HSE06+D3 predicts that C$_{18}$H$_{10}$Cl$_2$O$_2$Se$_2$ (P$\bar{1}$, no. 2) (at 2 gigapascals) has a cell volume per atom of 10 Å3/atom.
LDA gives C14 ZrMn$_2$ (non-spin-polarized) a cell volume per atom of 13 Å3/atom.
When Ca2SiO4 (P21/c) at ambient pressure is measured, the volume is 12.24 Å³/atom (diffraction). PBEsol gives K2NiF4-type Ca$_2$SiO$_4$ (I4/mmm, no. 139) (at 4 gigapascals) a cell volume per atom of 10 Å3/atom.
HSE06 predicts that In$_4$AlN$_3$As$_2$ (Cm, no. 8) (uniaxial strain ε = +1% along [010]) has a cell volume per atom of 18 Å3/atom.
r²SCAN+rVV10 gives CaPbCl4 (C2/m) a cell volume per atom of 29 Å3/atom.
PBEsol gives SnVF$_5$ (Immm, no. 71) (magnetic moments reversed on every other (110) plane) a cell volume per atom of 16 Å3/atom.
HSE06 gives Zr$_2$PdMn$_3$Al$_2$ (P3m1, no. 156) (FM) a cell volume per atom of 18 Å3/atom.
Stillinger-Weber (force field) gives CdHg2S2Se (R3m) (-0.75% biaxial strain in the (0001) plane) a cell volume per atom of 26 Å3/atom.
PBEsol predicts that Sn$_2$Cd$_2$SeTe$_3$ (I4/mmm, no. 139) has a cell volume per atom of 28 Å3/atom.
PBEsol+D3 gives BaSrCa$_2$Bi$_2$O (I4mm, no. 107) a cell volume per atom of 29 Å3/atom.
r²SCAN+D3(BJ) predicts that C$_{22}$H$_{12}$Te$_4$ (P$\bar{1}$, no. 2) has a cell volume per atom of 13 Å3/atom.
When C48H26N20 (P-1) at ambient pressure is measured, the volume is 10.90 Å³/atom (200 K, diffraction). rVV10 predicts that C$_{48}$H$_{26}$N$_{20}$ (P$\bar{1}$, no. 2) (at 1.5 gigapascals) has a cell volume per atom of 10 Å3/atom.
PBEsol gives Y$_2$TiIrSi$_2$ (P$\bar{4}$m2, no. 115) a cell volume per atom of 19 Å3/atom.
SevenNet-l3i5 (machine-learned potential) gives Zr$_3$AlO (Cmcm, no. 63) ((001) biaxial strain, ε = +0.5%) a cell volume per atom of 18 Å3/atom.
PBEsol predicts that CrWO$_3$ (R$\bar{3}$c, no. 167) has a cell volume per atom of 11 Å3/atom.
revTPSS gives ZrTiO4 (I41md) a cell volume per atom of 12 Å3/atom.
MACE-MPA-0 (machine-learned potential) gives TaTi$_3$C$_2$Si$_2$ (Pmm2, no. 25) a cell volume per atom of 14 Å3/atom.
In the lab, unstrained SiSe2 (Ibam) shows a volume of 28.28 Å³/atom (diffraction). MACE-MPA-0 (machine-learned potential) gives SiSe$_2$ (P2$_1$/c, no. 14) (uniaxial strain ε = -3% along [010]) a cell volume per atom of 29 Å3/atom.
HSE06 predicts that BeMg$_7$S$_6$Se$_2$ (P3m1, no. 156) has a cell volume per atom of 22 Å3/atom.
In experiments on Pd3Sn (Pm-3m), the volume is 15.71 Å³/atom (diffraction). HSE06 gives Pd$_3$Sn (Fm$\bar{3}$m, no. 225) a cell volume per atom of 16 Å3/atom.
r2SCAN predicts that Cd$_2$SnS$_2$Te (P3m1, no. 156) has a cell volume per atom of 24 Å3/atom.
As measured, MnNi3 (Pm-3m) has a volume of 11.60 Å³/atom (diffraction). MEAM (force field) gives MnNi$_3$ (Pmmn, no. 59) a cell volume per atom of 11 Å3/atom.
PBEsol gives Fe$_4$CoAl$_5$ (P4/mmm, no. 123) a cell volume per atom of 11 Å3/atom.
Experimentally, TaS2 (P63/mmc) has a volume of 19.18 Å³/atom (diffraction). optB88-vdW gives 2H-TaS$_2$ a cell volume per atom of 20 Å3/atom.